Compound; Symmetry; System; measured; Functional; V/N [Å^3/atom]
Ta5V; P4/mmm; +3% uniaxial strain along [110]; -; PBEsol; 17.1
α-PbO; P4/nmm; -3% uniaxial strain along [001]; unstrained PbO (P4/nmm): volume 19.63 Å³/atom (78 K, diffraction); LDA; 18.5
WAl5; R32; +2.4% uniaxial strain along [1-100]; -; HSE06; 15.4
delta′-Ti2N; I4_1/amd; -3% biaxial strain in the (100) plane; unstrained Ti2N (I41/amd): volume 12.58 Å³/atom (diffraction); r2SCAN; 12.1
Sc2CaB2O7; R32; at 2 GPa; -; r2SCAN; 15.1
TiScO; P4/nmm; -; -; OFR2; 13.1
BeCu4S4Te; R3m; -; -; r2SCAN; 17.9
Hf2ZnCaO6; Imm2; -; -; PBEsol; 12.1
BiLi2RbBr3Cl3; P1; -; -; PET-MAD-S 1.6 (machine-learned potential); 32.2
ordered In0.25Al0.75P0.5As0.5; R3m; -; -; r2SCAN; 23.0
AsTe2; C2/m; -; -; BEEF-vdW; 30.8
ordered BeCdZn0.5Hg0.5S3; Cm; -; -; HSE06; 20.7
Cu5Si; P-62m; -; -; SOGGA11; 12.8
Al2Ga2BAs5; R3m; -; -; LDA; 20.5
ordered Mo0.5W0.5Se1.75S0.25; Cm; -0.5% uniaxial strain along [001]; -; rVV10; 21.0
TiTaGe2Si2; C2; -; -; r2SCAN; 15.0
AuV8; I4/mmm; -1% biaxial strain in the (001) plane; -; r2SCAN; 13.5
In3Cd3P3Se2S; Cm; at 0.5 GPa; -; HSE06; 26.4
Hf3Ag; P4/mmm; -; -; HSE06; 21.3
ZrTaSnSe6; P3m1; -; -; rVV10; 25.3
Mg2TiO4; C2/m; -; -; SCAN; 11.5
MnAlSn; I4mm; -; -; PBEsol; 15.1
cubic Mg2Ge; -; -; -; OFR2; 21.0
ordered In0.5Al0.5P0.75Sb0.25; R3m; -; -; LDA; 24.5
TiCu3LiTe4; P-43m; -; -; HISS; 25.4
NiGe2; Fm-3m; -; -; PBEsol; 15.2
HfRhSi2; Pmn21; -; -; AM05; 14.7
Ti6VMoC4; R3m; -; -; r2SCAN; 12.7
Ga5N2As3; R3m; at 9 GPa; -; PBE0+SOC; 16.6
AuSr; R-3m; -; AuSr (P21/m): volume 29.10 Å³/atom (diffraction); PBEsol; 34.6
CoCs2Cl6; Fm-3m; -; -; HSE06; 31.3
Ga2NAs; P-4m2; -; -; r2SCAN; 16.3